r²SCAN run on ZrGeO4 in Pmn21, under biaxial strain of +1.5% in the (100) plane finished: volume per atom = 11.3 Å³/atom [lab value: unstrained ZrGeO4 (I41/a): volume 10.41 Å³/atom (diffraction)]
GGA-PBE run on CuMgO2 in P4/mmm finished: volume per atom = 9.6 Å³/atom